DFT results

SnPt2O6, neutral O vacancy (next to 3 Pt) in a sheet, 27-atom cell / DFT (r2SCAN) (remark: doubtful) / ionization potential: 7.33 eV
MgNaCsO2 (001) (C2/c), 9.7 Å film / DFT-LDA / ionization potential: 3.47 eV
Al2O3 (010) (P21/c), 18.0 Å film / WC / ionization potential: 7.31 eV
Hg2MgS3 (100) (Cmc21), 18.4 Å film / hybrid DFT (HSE06) / ionization potential: 6.55 eV
C3NH5Br (P-1), sheet, 2 layers / DFT-LDA / ionization potential: 6.97 eV
Nb2Ca2O7 (110) (C2/m), 10.9 Å film / DFT (PBEsol) / ionization potential: 6.67 eV
Cd2MgCl6, neutral Cl monovacancy (next to 3 Cd) in a sheet, 27-atom cell / HSEsol (remark: doubtful) / ionization potential: 5.85 eV
ordered AgCl0.5Br0.5 (100) (Fmm2), 11.2 Å film / hybrid DFT (HSE06) / ionization potential: 6.97 eV
Ga2NP (010) (Cm), 3.5 Å film / DFT (PBEsol) / ionization potential: 5.71 eV
Sc3MoN4 (P2/c), (110) surface, 7.9 Å film / DFT (PBEsol) / ionization potential: 2.59 eV
AlGa5P4As2 (010) (Cm), 17.5 Å film / hybrid DFT (HSE06) / ionization potential: 5.69 eV
ZnLiNaSe2 (110) (C2/m), 15.2 Å film / optPBE-vdW / ionization potential: 5.28 eV
SnPb2S2Te (10-10) (P-3m1), 3.7 Å film / DFT (r2SCAN) (remark: doubtful: the cell's symmetry or starting geometry may have kept it from a lower structure) / ionization potential: 4.00 eV
InGaTe2 (P3m1), sheet, 1 layer / rev-vdW-DF2 (remark: doubtful) / ionization potential: 5.46 eV
HgTeCl (P-1), sheet, 3 layers / r²SCAN+D3(BJ)+SOC / ionization potential: 5.51 eV
ReMoS2Te2 (110) (Imm2), 10.0 Å film / DFT (PBEsol) / ionization potential: 4.72 eV
AgRbC2 (110) (P4/mmm), 18.9 Å film / r²SCAN+rVV10 / ionization potential: 5.07 eV
OsKF6 (11-20) (R-3), 7.5 Å film / optPBE-vdW / ionization potential: 7.54 eV
Sn5PbTe6 (010) (C2/m), 20.1 Å film / hybrid DFT (HSE06) / ionization potential: 4.58 eV
PdRb2Br4Cl2 (101) (I4/mmm), 11.8 Å film / TASK / ionization potential: 6.50 eV
AgSbS2 (Pnma), (100) surface, 12.4 Å film / HISS / ionization potential: 6.37 eV
PtSnO4 (C2/m), sheet, 2 layers / optB86b-vdW / ionization potential: 7.43 eV
ZrS2 (001) (Fd-3m), 10.3 Å film / hybrid DFT (HSE06) / ionization potential: 6.50 eV; vs measured: ZrS2 (P-3m1): ionisation energy = 6.9 eV (single crystal, (001) face, photoemission threshold)
ScBr3 (R-3), sheet, 1 layer / rVV10 / ionization potential: 7.26 eV